CeRhAs [Pnma]
functional: revPBE+D3
formation energy: -1.13 eV atom⁻¹

Ag2PdO2 [Immm]
functional: DFT-r2SCAN
formation energy: -0.32 eV atom⁻¹

antifluorite Li2Te [Fm-3m]
functional: optB86b-vdW
formation energy: -1.06 eV atom⁻¹
observed: formation enthalpy = -85 kcal/mol (298 K)

rhombohedral CsGeCl3
functional: DFT-HSE06
formation energy: -1.42 eV atom⁻¹

magnetite (Fe3O4)
functional: revPBE+D3
remark: D3 may have made this false
formation energy: -1.23 eV atom⁻¹
observed: formation enthalpy = -1118.4 kJ/mol (magnetite, α, 298 K)

ThCr2Si2-type LaPd2As2
functional: revPBE+D3
formation energy: -0.93 eV atom⁻¹

Heusler Co2MnSn
functional: vdW-DF3-opt2
formation energy: -0.09 eV atom⁻¹
observed: formation enthalpy = -62.41 kJ/mol (powder, 298 K, high-temperature direct synthesis calorimetry)

rock-salt TaC [Fm-3m]
functional: SCAN
formation energy: -0.58 eV atom⁻¹
observed: formation enthalpy = -144.1 kJ/mol (298 K)

AlB2-type YB2
functional: vdW-DF3-opt2
formation energy: -0.64 eV atom⁻¹

KGaSnSe4 [I222]
functional: PBE+D3
formation energy: -0.68 eV atom⁻¹

monoclinic KClO3
functional: PET-OMATPES (a learned potential that was trained on r2SCAN), at its own relaxed structure and not DFT's
formation energy: -0.80 eV atom⁻¹
observed: formation enthalpy = -397.73 kJ/mol (298.15 K)

C15 LaRh2 [Fd-3m]
functional: DFT-PBEsol
formation energy: -0.67 eV atom⁻¹